PbMnZnF6 (P312, no. 149); WC (remark: doubtful); hole mass (harmonic mean over directions) 5.215 m_e
MnAu8Cu2 (C2/m, no. 12), -0.75% biaxial strain in the (100) plane; PBEsol; magnetic moment 0.4 μB/atom
Mn5Si2 (C2/m, no. 12); PBEsol; magnetic moment 0.3 μB/atom
AlGaS3 (Pmm2, no. 25); PBEsol; calculated band gap 1.6 eV
Ni3Ir2Co5 (P3m1, no. 156), on the lattice of Ru3Ir2Co5; PBEsol; mean distance to the nearest neighbour 2.509 Å; mean distance from the Ni site to its 12 nearest neighbours 2.589 Å
TiSn3S8 (P3m1, no. 156); HSE06+D3(BJ); calculated smallest direct gap 1.520 eV
NiCu9 (Cm), -3% uniaxial strain along [001]; r²SCAN; longest distance from Cu to its first shell of neighbours 2.624 Å; mean transverse strain 1.212 %
Ca4PbBi2O2 (Pmm2); SevenNet-0+D3(BJ) (machine-learned potential); bulk modulus 52 GPa
Sc4C3 (I-43d, no. 220), -1.6% biaxial strain in the (110) plane; SevenNet-l3i5 (machine-learned potential); energy relative to the unstrained cell 5.594 meV/atom; mean in-plane stress, positive in tension -4.173 GPa
Mg4S2I3Br (Cm), on the lattice of Mg4Se2I3Br; rVV10 (remark: doubtful); electron effective mass 0.43 m_e
GdO2 (C2/m, no. 12); PBEsol; bulk modulus 149 GPa
CaFeIrGe2 (I-4m2, no. 119); BEEF-vdW; formation energy -0.4 eV/atom
TiMn2Se6 (P-3m1, no. 164), at 2 GPa; rev-vdW-DF2; volume 19 Å³/atom
BAl2P2As (P3m1, no. 156); B3PW91; calculated band gap 2.2 eV
Ni6Mn5Fe (C2/m); BEEF-vdW (remark: doubtful: it includes the strain energy of another functional's geometry); formation energy 0.1 eV/atom
Ba2ZnSeO6 (Fm-3m), +1.2% uniaxial strain along [001]; BEEF-vdW; calculated band gap 0.0 eV
Ti9Hg3CN2 (P-3m1, no. 164); PBEsol; density of states within about 0.4 eV of the Fermi level 0.816 states/eV per atom
RbBrF2 (R-3m), on the lattice of CsBrF2; r²SCAN; shear modulus (Hill average) 1.97 GPa; Young's modulus (Hill average) 5.33 GPa; elastic constant C11 11.78 GPa; elastic constant C12 2.68 GPa; elastic constant C13 3.45 GPa
CaCoIn2 (Cmcm, no. 63), on the lattice of CaIrIn2; PBEsol; density of states within about 0.2 eV of the Fermi level 0.798 states/eV per atom
Rh4NiPtAl6 (P4/mmm, no. 123); PET-OMat-S (machine-learned potential); volume 13 Å³/atom
C8H10FNO (P-1); r²SCAN+D3(BJ); formation energy -0.4 eV/atom
VO (P4/nmm); PBEsol; volume 9 Å³/atom [experimental value: VO (Fm-3m): volume = 8.74 Å³/atom (diffraction)]
WMoSi3C5 (R3m, no. 160), -3% biaxial strain in the (0001) plane; PBEsol; density of states within about 0.2 eV of the Fermi level 0.397 states/eV per atom; energy relative to the unstrained cell 33.70 meV/atom; mean in-plane stress, positive in tension -16.36 GPa
PdPtAu7 (P-31m, no. 162); MS2; density of states within about 0.4 eV of the Fermi level 0.408 states/eV per atom
HfNb2Sn (P21/m); PET-OMat-S (machine-learned potential); shear modulus (Hill average) 45.27 GPa; Young's modulus (Hill average) 122.1 GPa; Poisson's ratio (Hill average) 0.348; longitudinal speed of sound in a polycrystal 4.454 km/s; transverse speed of sound in a polycrystal 2.149 km/s; elastic Debye temperature 263.0 K
ScSe3 (Cmcm, no. 63), -1.2% uniaxial strain along [010]; r²SCAN+D3(BJ); density of states within about 0.2 eV of the Fermi level 0.165 states/eV per atom; energy relative to the unstrained cell 0.944 meV/atom; uniaxial stress, positive in tension -0.987 GPa
C17H15AsO4 (P1); LDA (remark: doubtful); electron effective mass 3.30 m_e
Cs2InH5 (P4/mmm, no. 123); PBEsol; lowest optical phonon at the zone centre (negative if imaginary) 43.57 cm⁻¹
YNiGe2 (Cmcm); r²SCAN; lattice constant a 4.102 Å; lattice constant b 16.69 Å; lattice constant c 4.106 Å; density 6.919 g/cm³; mean distance to the nearest neighbour 2.508 Å
SiGe (I-4); HSE06; calculated band gap 1.1 eV [experimental value: Si0.5Ge0.5 (alloy, amorphous): optical gap = 1.43 eV (film, hydrogenated a-Si,Ge:H, about 50 at.% Ge, magnetron sputtered, Tauc plot)]
LiIO3 (P63, no. 173), -1% uniaxial strain along [0001]; PBEsol; lattice constant a 5.410 Å; lattice constant c 5.012 Å; density 4.754 g/cm³; mean distance to the nearest neighbour 1.881 Å; shortest distance from I to its first shell of neighbours 1.834 Å; longest distance from I to its first shell of neighbours 1.834 Å [experimental value: unstrained LiIO3 (P63): a = 5.478, c = 5.17 Å (diffraction), density = 4.502 g/cm³ (305 K)]
Ag2Al2STe3 (Pc, no. 7), P1 order with 42% unlike pairs; r²SCAN; hole mass (harmonic mean over directions) 0.359 m_e; energy relative to the C2 order 8.227 meV/atom